| Formula | Symmetry | System | Method | Remark | Result | observed |
|---|---|---|---|---|---|---|
| TlO3Cl | R3m, rhombohedral | - | DFT-r2SCAN | doubtful: two programs disagree under PBEsol | lattice parameter c 8.102 Å | a = 6.092, c = 8.098 Å (298 K, X-ray powder diffraction) |
| Ga3B4P7 | I-4m2, tetragonal | -2% biaxial strain in the (100) plane | DFT-r2SCAN | - | lattice parameter c 34.78 Å; mass per unit volume 3.818 g/cm^3; average nearest-neighbor distance 2.063 Å; d_min(B–first shell) 2.001 Å; distance from B to its farthest first-shell neighbor 2.042 Å; strain along the (100) plane normal 0.882 % | - |
| RbNa2CuO2 | I4mm, tetragonal | - | DFT-PBEsol | doubtful | lattice parameter c 10.42 Å | - |
| NbS | P-6m2 | +2% biaxial strain in the (10-10) plane | DFT-r2SCAN | - | lattice parameter c 3.381 Å; mass per unit volume 6.479 g/cm^3; average nearest-neighbor distance 2.539 Å; d_min(S–first shell) 2.539 Å; distance from S to its farthest first-shell neighbor 2.557 Å; strain along the (10-10) plane normal -1.531 % | unstrained NbS (WC type, P-6m2): a = 3.32, c = 3.23 Å (S-poor, in equilibrium with Nb, X-ray powder diffraction) |
| B2PAs | P-4m2 | +0.75% biaxial strain in the (100) plane | DFT-HSE06 | - | lattice parameter c 4.685 Å; mass per unit volume 4.167 g/cm^3; average nearest-neighbor distance 2.002 Å; d_min(As–first shell) 2.051 Å; distance from As to its farthest first-shell neighbor 2.059 Å; strain along the (100) plane normal -0.184 % | - |
| ordered In0.25Al0.75Sb | I-42m, tetragonal | -1% biaxial strain in the (100) plane | DFT-r2SCAN | - | lattice parameter c 12.40 Å; mass per unit volume 4.657 g/cm^3; average nearest-neighbor distance 2.682 Å; d_min(In–first shell) 2.811 Å; distance from In to its farthest first-shell neighbor 2.811 Å; strain along the (100) plane normal 0.961 % | - |
| Nb2C | P-3m1, trigonal | +1.6% biaxial strain in the (10-10) plane | DFT-r2SCAN | - | lattice parameter c 5.060 Å; mass per unit volume 7.613 g/cm^3; average nearest-neighbor distance 2.186 Å; d_min(Nb–first shell) 2.186 Å; distance from Nb to its farthest first-shell neighbor 2.217 Å; strain along the (10-10) plane normal -1.258 % | unstrained Nb2C (Mo2C type, P-3m1): density 7.85 g/cm³ (x-ray); unstrained Nb2C (Mo2C type, pseudohexagonal, P-3m1): a = 3.128, c = 4.974 Å |
| Ti4Pt4In2BiSb | I-4, tetragonal | +3% uniaxial strain along [110] | DFT-r2SCAN | - | lattice parameter c 12.34 Å; mass per unit volume 10.41 g/cm^3; average nearest-neighbor distance 2.664 Å; d_min(Sb–first shell) 2.661 Å; distance from Sb to its farthest first-shell neighbor 2.681 Å; average Poisson strain -0.912 % | - |
| MgHf2Pt2 | Immm, orthorhombic | - | DFT-r2SCAN | doubtful: two programs disagree under PBEsol | lattice parameter c 7.713 Å | - |
| Pb2SnSe2Te | P-3m1, trigonal | +3% biaxial strain in the (10-10) plane | DFT-r2SCAN | - | lattice parameter c 11.14 Å; mass per unit volume 7.205 g/cm^3; average nearest-neighbor distance 3.099 Å; d_min(Te–first shell) 3.261 Å; distance from Te to its farthest first-shell neighbor 3.274 Å; strain along the (10-10) plane normal -2.571 % | - |
| BaHfV2O8 | P-3m1, trigonal | +2% biaxial strain in the (10-10) plane | DFT-r2SCAN | - | lattice parameter c 7.438 Å; mass per unit volume 4.451 g/cm^3; average nearest-neighbor distance 1.824 Å; d_min(Ba–first shell) 2.876 Å; distance from Ba to its farthest first-shell neighbor 2.936 Å; strain along the (10-10) plane normal -1.700 % | - |
| TlGaSSe | P63mc, hexagonal | - | r²SCAN+D3(BJ) | doubtful | lattice parameter c 16.30 Å | - |
| 1T-PtS2 | P-3m1, trigonal | +3% biaxial strain in the (10-10) plane | HSE06+D3 | - | lattice parameter c 5.326 Å; mass per unit volume 7.353 g/cm^3; average nearest-neighbor distance 2.366 Å; d_min(S–first shell) 2.366 Å; distance from S to its farthest first-shell neighbor 2.388 Å | unstrained PtS2 (CdI2 type (C6), P-3m1): a = 3.55, c = 5.03 Å; unstrained PtS2 (hexagonal, P-3m1): density 7.85 g/cm³ (298 K) |
| In3GaAlN5 | R3m, rhombohedral | +3% biaxial strain in the (10-10) plane | DFT-r2SCAN | - | lattice parameter c 42.98 Å; mass per unit volume 5.993 g/cm^3; average nearest-neighbor distance 2.026 Å; d_min(Ga–first shell) 1.954 Å; distance from Ga to its farthest first-shell neighbor 2.070 Å; strain along the (10-10) plane normal -2.324 % | - |
| Hg4SiGe3Te4 | P3m1, trigonal | - | r²SCAN+rVV10 | doubtful: two programs disagree under rVV10 | lattice parameter c 5.432 Å | - |
| ZnInAlS4 | I-4, tetragonal | +3% biaxial strain in the (100) plane | DFT-r2SCAN | - | lattice parameter c 10.73 Å; mass per unit volume 3.417 g/cm^3; average nearest-neighbor distance 2.313 Å; d_min(Zn–first shell) 2.355 Å; distance from Zn to its farthest first-shell neighbor 2.358 Å; strain along the (100) plane normal -3.360 % | - |